Simulation summary

| formula | space group | case | method | remark | result | experiment |
|---|---|---|---|---|---|---|
| TaVSe8 | P422 | - | PET-OMat-S (machine-learned potential) | - | bulk modulus 48 GPa | - |
| Pt2Pd2Se6TeS | P1 | - | rev-vdW-DF2 | - | mean distance from Te to its 3 nearest neighbours 2.599 Å | - |
| (0 0 1) β-cobalt surface | - | 3.5 Å thick | vdW-DF-cx | doubtful: it includes the strain energy of another functional's geometry | surface energy 3.33 J/m² | Co (Fm-3m): mean surface energy = 1.95 J/m² (solid-vapour, near melting point) |
| CdI2-type platinum diselenide | - | sheet, 3 monolayers | DFT (PBE) | - | work function 4.70 eV | - |
| (0 1 0) AgCuGeSe₃ surface | Cm | 8.2 Å thick | PBE+D3 | - | electron affinity 4.53 eV | - |
| cadmium oxide | - | (110) film, roughly 14 angstroms thick | DFT-LDA | - | lattice constant a 3.546 Å; lattice constant b 5.015 Å; mean distance to the nearest neighbour 2.137 Å; height between the outermost atoms 12.48 Å | - |
| Ca₄PAsI₂ | C2/m | - | PBE+D3(BJ) | - | volume 29.4 Å³ per atom | - |
| Zr₃GeO₈ | I-42m | Ta dopant on a Zr site (4-fold site), on 1 of 6 sublattice sites | PET-OMat-S (machine-learned potential) | - | substitution energy 2.52 eV | - |
| (0 1 0) ordered LiGa₀.₅Al₀.₅O₂ surface | C2/m | 4.3 Å thick | DFT-LDA | - | ionization potential 5.64 eV | - |
| ordered Ge₀.₅Si₀.₅O₂ | Cmmm | - | rSCAN | - | theoretical band gap 3.66 eV | - |
| Pt₂Pd₃ | - | (100) film, parent-cubic {211} orientation, with a thickness of about 8 Å | DFT-LDA | - | work function 5.36 eV | - |
| ordered Hf₀.₅Zr₀.₅ | P-6m2 | - | DFT (PBE) | - | lattice constant a 3.216 Å; lattice constant c 5.124 Å; density 9.755 g/cm³; mean distance to the nearest neighbour 3.164 Å; shortest distance between two atoms 3.164 Å | - |
| NaSbSeTe | R3m | - | DFT (PBEsol) | - | shear modulus (Hill average) 19.53 GPa; Young's modulus (Hill average) 49.37 GPa; elastic constant C11 71.49 GPa; elastic constant C12 21.58 GPa; elastic constant C13 22.00 GPa | - |
| bismuth phosphate | Cmcm | - | HSE06@PBE | - | theoretical smallest direct gap 5.531 eV | - |
| yttrium orthoaluminate | R-3c | - | r2SCAN meta-GGA | - | volume 10.1 Å³ per atom | YAlO3 (P63/mmc): volume = 12.34 Å³/atom (diffraction) |
| GeSi5N8 | I-4 | neutral N vacancy (next to 3 Si), 28-atom cell, from the pure elements | MACE-MPA-0+D3(BJ) (machine-learned potential) | - | formation energy 4.67 eV | - |